DFT results

At the GGA-PBEsol level, Mg5Zn2O7 [C2/m, #12] shows a volume per atom of 9.5 Å3/atom.
According to optB88-vdW, GeSiS2Se2 [P1] (P1 order with 58% unlike pairs) (remark: doubtful: it includes the strain energy of another functional's geometry) has an energy measured from that of the C2 ordering with an unlike-pair fraction of 67% of 1.618 meV atom⁻¹.
At the r²SCAN level, AgInI2 [I4/mcm] (+1% biaxial strain in the (110) plane) shows an a-axis lattice constant of 8.418 Å, a lattice constant c of 7.749 Å, a density ρ of 5.765 g cm⁻³, a ⟨d_NN⟩ of 3.070 Å, a shortest In–neighbor distance in the first coordination shell of 3.630 Å and a longest center-to-vertex distance in the In coordination polyhedron of 4.209 Å.
At the PET-OMat-S (machine-learned potential) level, Rh3O4 [Fd-3m] (on the lattice of Co3O4) shows an elastic stiffness constant C11 of 355.1 GPa, an elastic stiffness constant C12 of 576.1 GPa and an elastic stiffness constant C44 of 96.23 GPa.
At the PET-OMat-S+D3(BJ) (machine-learned potential) level, In2AlSbAs2 [P3m1] (remark: without LO-TO splitting) shows a top zone-centre optical mode of 343 1/cm.
According to GGA-PBEsol, AlCu [P4/mmm, #123] (+2% (110) biaxial strain, out-of-plane dimension fixed) has an average DOS within approximately ±0.2 eV of the Fermi level of 0.324 states/eV per atom, a ⟨v_F⟩ of 10.03 10⁵ m/s, a strain energy of 9.325 meV atom⁻¹ and a ⟨σ_∥⟩ (tension positive) of 5.239 GPa.
According to PBE+D3(BJ), ZnGeN2 [P-6m2] (at 0.5 GPa) has an a-axis lattice constant of 3.297 Å, a density ρ of 5.486 g cm⁻³, a ⟨d_NN⟩ of 1.903 Å, a shortest Ge–neighbor distance in the first coordination shell of 1.903 Å, a longest center-to-vertex distance in the Ge coordination polyhedron of 1.903 Å and a dilatation ΔV/V of -0.921 %.
At the SevenNet-0 (machine-learned potential) level, ScInO3 [R-3, #148] shows an isotropic shear modulus μ (Hill approximation) of 61.46 GPa, an aggregate Young's modulus Y (VRH) of 163.4 GPa, an elastic stiffness constant C11 of 262.1 GPa, an elastic stiffness constant C12 of 140.7 GPa, an elastic stiffness constant C13 of 110.3 GPa and an elastic stiffness constant C33 of 208.4 GPa.
According to GGA-PBEsol, Pb4SnS3Se2 [I4mm, #107] (+1% strain applied along the [100] axis) has a strain energy of 0.478 meV atom⁻¹ and a uniaxial stress (tension positive) of 0.587 GPa.
At the PET-OMat-S (machine-learned potential) level, HfRuVN3 [I4mm, #107] shows a volume per atom of 10.4 Å3/atom.
According to GGA-PBEsol, Ba2LaRuO6 [P-1] (-1% uniaxial strain along [100]) has a volume per atom of 15.3 Å3/atom. In experiments on unstrained Ba2LaRuO6 (P-1), the volume is 15.59 Å³/atom (diffraction).
According to r²SCAN, MoSiC2 [P3m1] has a volume per atom of 11.5 Å3/atom.
At the PBE+D3(BJ) level, SrAl2Si2 [P-3m1] (+3% biaxial strain in the (0001) plane, other dimensions held) shows an average DOS within approximately ±0.2 eV of the Fermi level of 0.128 states/eV per atom.
According to HSE06@PBE, Al6PAs3Sb2 [Cm, #8] has a theoretical E_g of 1.44 eV.
At the LDA level, BiVSe4 [P21/m] (started as P21/m) shows an energy relative to the Cmcm phase of -17.00 meV atom⁻¹.
According to rSCAN, NiCu [Cmmm] (remark: doubtful: it includes the strain energy of another functional's geometry) has a total energy with respect to the CuPt structure type of 49.69 meV atom⁻¹.
According to GGA-PBEsol, Ti2InN [P63/mmc] (at 9 GPa) has a volume per atom of 13.3 Å3/atom.
According to GGA-PBE, Pb2HfTiO6 [Fm-3m, #225] has a density ρ of 9.104 g cm⁻³, a ⟨d_NN⟩ of 2.168 Å and an a-axis lattice constant of 8.131 Å.
According to GGA-PBE, LiLaRu2O6 [P4/mmm] (at 5 GPa) has an a-axis lattice constant of 3.922 Å, a lattice constant c of 7.649 Å, a density ρ of 6.265 g cm⁻³, a ⟨d_NN⟩ of 2.080 Å, a shortest La–neighbor distance in the first coordination shell of 2.618 Å and a longest center-to-vertex distance in the La coordination polyhedron of 2.773 Å.
At the GGA-PBEsol level, ordered Zr0.5Ti0.5O2 [Cm, #8] (under biaxial strain of -1.2% in the (010) plane) shows a strain energy of 3.898 meV atom⁻¹ and a ⟨σ_∥⟩ (tension positive) of -3.871 GPa.
According to GGA-PBEsol, Sc3In2N5 [R-3m] (-1.2% uniaxial strain along [0001]) has an a-axis lattice constant of 3.242 Å, a lattice constant c of 38.44 Å, a density ρ of 6.187 g cm⁻³, a ⟨d_NN⟩ of 2.250 Å, a shortest In–neighbor distance in the first coordination shell of 2.308 Å and a longest center-to-vertex distance in the In coordination polyhedron of 2.309 Å.
According to GGA-PBE, PrV2CSb [Cmcm] has an a-axis lattice constant of 3.985 Å, a lattice parameter b of 11.65 Å and a lattice constant c of 7.820 Å.
According to GGA-PBE, LaCa [P4/mmm, #123] has a softest optical mode frequency at q = 0 (negative if unstable) of 104.3 1/cm.
According to AM05, α-gallia (+2% strain applied along the [0001] axis) has an effective mass of electrons of 0.23 mₑ. When Ga2O3 (alpha (corundum, rhombohedral), R-3c) is measured, the electron mass is 0.297 m_e (film, in the basal plane, infrared ellipsometry).